Within LAK, a neutral O vacancy defect (Vac(O)) (site 1 of 4) in monoclinic ordered Ge₀.₅Si₀.₅O₂ (space group P2₁, No. 4) (24 atoms per supercell) is found to have a calculated widest band gap in the vicinity of the Fermi level of 4.598 eV and a calculated occupied-unoccupied gap of 4.598 eV. Within DFT (LDA), a neutral P antisite on the Ga site (P(Ga)) (site 2 of 2) in trigonal Ga₂AlP₃ (space group P3m1, No. 156) (24 atoms per supercell) is found to have a calculated widest band gap in the vicinity of the Fermi level of 0.229 eV and a calculated occupied-unoccupied gap of 0.000 eV. A N dopant on an O site (N(O)) (next to 2 Ta) in tetragonal K₂TaSbO₆ (space group P4/mmm, No. 123) (doped with 3.33% nitrogen) was studied in HSE06@PBE, where its calculated widest band gap in the vicinity of the Fermi level equals 1.711 eV, its calculated occupied-unoccupied gap equals 1.711 eV, its net spin magnetic moment per cell equals 1 μ_B and its highest spin moment of any atom equals 0.266 μ_B. Within DFT (LDA), an Ag dopant on a Hg site (Ag(Hg)) in orthorhombic ordered Cd₀.₇₅Hg₀.₂₅S (space group Amm2, No. 38) (1 of 4 replaced) is found to have a calculated widest band gap in the vicinity of the Fermi level of 0.371 eV and a calculated occupied-unoccupied gap of 0.000 eV. Within HSEsol, a neutral Sb antisite on the P site (Sb(P)) in tetragonal Al₄PSbAs₂ (space group I4̄, No. 82) (32 atoms per supercell) is found to have a calculated widest band gap in the vicinity of the Fermi level of 1.596 eV and a calculated occupied-unoccupied gap of 1.596 eV. Within DFT (LDA), a neutral As vacancy defect (Vac(As)) in orthorhombic Ga₂Al₂P₃As (space group Amm2, No. 38) (32 atoms per supercell) is found to have a calculated widest band gap in the vicinity of the Fermi level of 0.534 eV and a calculated occupied-unoccupied gap of 0.000 eV. A Bi dopant on a Zr site (Bi(Zr)) in trigonal ZrPtS₄ (space group P3m1, No. 156) (1 of 4 replaced) was studied in DFT (LDA), where its calculated widest band gap in the vicinity of the Fermi level equals 0.535 eV and its calculated occupied-unoccupied gap equals 0.000 eV. Within HSE06@PBE, Ga3Al2N5 (space group Cm) is found to have a calculated widest band gap in the vicinity of the Fermi level of 3.893 eV and a calculated occupied-unoccupied gap of 3.893 eV. In the lab, Al0.4Ga0.6N (alloy, wurtzite, P63mc) shows a band gap of 4.22 eV (film, 295 K, optical transmission). Within HSE06@PBE, N substituting for O (4-fold site) in fergusonite YNbO4 (space group C2/c) (6.25% N) is found to have a calculated widest band gap in the vicinity of the Fermi level of 2.854 eV, a calculated occupied-unoccupied gap of 1.976 eV, a net spin magnetic moment per cell of 1 μ_B and a highest spin moment of any atom of 0.239 μ_B. In experiments on undoped YNbO4 (monoclinic fergusonite, C2/c), the band gap is 4.55 eV (powder, UV-vis diffuse reflectance). Within r2SCAN0, a neutral Ge antisite on the Se site (Ge(Se)) (site 7 of 7) in trigonal GeBi₃SbSe₇ (space group P3m1, No. 156) (36 atoms per supercell) is found to have a calculated widest band gap in the vicinity of the Fermi level of 0.704 eV and a calculated occupied-unoccupied gap of 0.704 eV. A neutral Sb antisite on the Te site (Sb(Te)) (site 4 of 6) in a sheet of BiSb₃Te₆ (20 atoms per supercell) was studied in SCAN, where its calculated widest band gap in the vicinity of the Fermi level equals 0.599 eV and its calculated occupied-unoccupied gap equals 0.000 eV. Within DFT-PBEsol, the neutral Cu interstitial (Cuᵢ) in orthorhombic CdHg₂ZnS₄ (space group Amm2, No. 38) (32 atoms per supercell) is found to have a calculated widest band gap in the vicinity of the Fermi level of 0.532 eV and a calculated occupied-unoccupied gap of 0.000 eV. A neutral Sn vacancy defect (Vac(Sn)) (site 3 of 4) in monoclinic Sn₄GeS₃Te₂ (space group Cm, No. 8) (30 atoms per supercell) was studied in DFT-r2SCAN, where its calculated widest band gap in the vicinity of the Fermi level equals 0.228 eV and its calculated occupied-unoccupied gap equals 0.000 eV. Within r2SCANh, a neutral Zn vacancy defect (Vac(Zn)) in tetragonal ZGP (ZnGeP₂) (space group P4̄m2, No. 115) (32 atoms per supercell) is found to have a calculated widest band gap in the vicinity of the Fermi level of 0.587 eV, a calculated occupied-unoccupied gap of 0.000 eV, a net spin magnetic moment per cell of 0.002 μ_B and a highest spin moment of any atom of 0.000 μ_B. Measurements on undoped ZnGeP2 (chalcopyrite, I-42d) find a band gap of 2.2 eV (298 K). Within DFT-PBEsol, Al5GaN6 (space group P31m) is found to have a calculated widest band gap in the vicinity of the Fermi level of 3.716 eV and a calculated occupied-unoccupied gap of 3.716 eV. An In dopant on a Pt site (In(Pt)) in trigonal SnPtS₄ (space group P3̄m1, No. 164) (11.1% In doping, +2% biaxial strain in the (0001) plane) was studied in PBE+D3(BJ), where its calculated widest band gap in the vicinity of the Fermi level equals 0.359 eV and its calculated occupied-unoccupied gap equals 0.000 eV.